At the r2SCAN level, 15R-zinc sulphide (biaxially strained by +1.5% in the (0001) plane) (remark: without LO-TO splitting) shows a top optical phonon of 335 cm-1. Experiment gives unstrained ZnS (F-43m) a highest zone-centre phonon of 278 cm⁻¹ (at 16 K, by Raman scattering).
At the PBEsol+D4 level, wurtzite GaP [P63mc] (at 2 GPa) (remark: without LO-TO splitting) shows a top optical phonon of 387 cm-1. When GaP (zinc blende, F-43m) at ambient pressure is measured, the highest zone-centre phonon is 367 cm⁻¹ (Raman spectroscopy).
According to PET-OMat-S (machine-learned potential), Ta₆NiPt₃ [Amm2] (biaxially strained by -1.5% in the (100) plane) (remark: without LO-TO splitting) has a top optical phonon of 183 cm-1.
At the MACE-MPA-0 (machine-learned potential) level, InGa₂Al₃Sb₆ [P3m1] (under 1 GPa) (remark: without LO-TO splitting) shows a top optical phonon of 297 cm-1.